[r²SCAN+U] CoSn(PO4)2 (space group P21/m): K0 = 51 GPa
[r²SCAN] ZnBe2Te3 (space group Cc): K0 = 56 GPa
[r²SCAN+rVV10] Ag1 Cl1 Sb2 Te3 (space group P2_1/m): K0 = 35 GPa
[PBEsol] Rh1 Ta3 (space group Pm-3n): K0 = 242 GPa
[r²SCAN] Pb3 Sn3 Y10 (space group P-62m): K0 = 64 GPa
[r²SCAN] ScTi2VC4 (space group Cmmm): K0 = 250 GPa
[r²SCAN] Ga1 In1 Se1 Te1 (space group P-6m2): K0 = 19 GPa
[r²SCAN] Sn3 Sr2 Zn1 (space group P6_3/mmc): K0 = 41 GPa
[r²SCAN+U] Ca3 Co2 O12 V3 (space group C2/c): K0 = 119 GPa
[r²SCAN] TiMn2GaC2 (space group P63/mmc): K0 = 166 GPa
[r²SCAN+rVV10] Re3Se7Br7 (space group P31c): K0 = 15 GPa
[r²SCAN+rVV10] Cu1 Sb3 (space group R-3m): K0 = 76 GPa
[r²SCAN] Al1 Y2 (space group Pnma): K0 = 57 GPa
[r²SCAN] B4 Rh8 Zn5 (space group Cmmm): K0 = 217 GPa
[r²SCAN+rVV10] Ga1 In1 Te4 Tl2 (space group I-42m): K0 = 28 GPa
[r²SCAN+D4] rhombohedral Sb2Se3: K0 = 33 GPa [observed: Sb2Se3 (Pnma): bulk modulus = 30 GPa (powder, pressure-volume equation of state)]
[r²SCAN] Ca2TiWO6 (space group P21/c): K0 = 190 GPa
[r²SCAN] ScZr3N (space group Pm-3m): K0 = 128 GPa
[r²SCAN+rVV10] As1 Co2 Te2 (space group P6_3/mmc): K0 = 58 GPa
[r²SCAN+U] Ba16 Ga1 Mn7 O32 (space group C2/m): K0 = 101 GPa
[r²SCAN+rVV10] Bi7 Co1 S48 Sb24 (space group P1): K0 = 28 GPa
[r²SCAN] C15 MgCu2: K0 = 104 GPa [observed: bulk modulus = 88 GPa]
[r²SCAN] Ca3MgIn2 (space group Cmmm): K0 = 34 GPa
[r²SCAN+rVV10] O9 Sr4 Ta2 (space group P-3c1): K0 = 110 GPa
[r²SCAN+rVV10] As1 Ga3 S3 (space group Cm): K0 = 48 GPa
[r²SCAN] Cl3 Li7 O2 (space group I4/mmm): K0 = 49 GPa
[r²SCAN] Cr1 Pt2 (space group P4/mmm): K0 = 223 GPa
[r²SCAN+rVV10] Ta7Ru6B8 (space group P6/m): K0 = 316 GPa
[r²SCAN] B8 La9 Na3 O27 (space group P-62m): K0 = 118 GPa
[r²SCAN+rVV10] Nb5 Pd2 (space group I4/mmm): K0 = 192 GPa
[PBEsol] Bi16 O48 Sr7 Ti1 (space group P-31m): K0 = 84 GPa
[r²SCAN+D4] Bi1 S3 Sb1 (space group Pnma): K0 = 29 GPa